Computed values

crystal & space group & method & ΔE$_{f}$ [eV/atom] & observed \\
\hline
claudetite I (As$_{2}$O$_{3}$) & - & vdW-DF3-opt2 & -1.30 & formation enthalpy -313 kcal/mol for As4O6 (monoclinic, 298 K) \\
ThCr2Si2-type BaPd2As2 & I4/mmm & PBE & -0.76 & - \\
MgBr$_{2}$ & P$\bar{3}$m1, No. 164 & PBEsol & -1.51 & formation enthalpy -524 kJ/mol (CdI2 type) \\
A15 V3Ir & Pm-3n & optB86b-vdW & -0.50 & - \\
YAg$_{2}$ & I4/mmm, No. 139 & BEEF-vdW, with its ensemble's spread & -0.32 & formation enthalpy -79.8 kJ/mol, or -0.2757 eV/atom (high-temperature direct synthesis calorimetry) \\
Sr$_{2}$Bi$_{2}$O$_{5}$ & Pnma, No. 62 & optB88-vdW & -2.19 & - \\
infinite-layer LaNiO$_{2}$ & - & BEEF-vdW & -2.20 & - \\
Ca$_{2}$AlNbO$_{6}$ & P2$_{1}$/c, No. 14 & PBE0 & -3.12 & - \\
β-brass (CuZn) & - & r²SCAN+D3 & -0.11 & formation enthalpy -23 kJ/mol \\
ZrW2O8 & P213 & r²SCAN+D4 & -2.67 & - \\
SnNb2O6 & C2/c & vdW-DF2 & -2.73 & - \\
Ba$_{3}$GeS$_{5}$ & Pnma, No. 62 & MS2 & -1.79 & - \\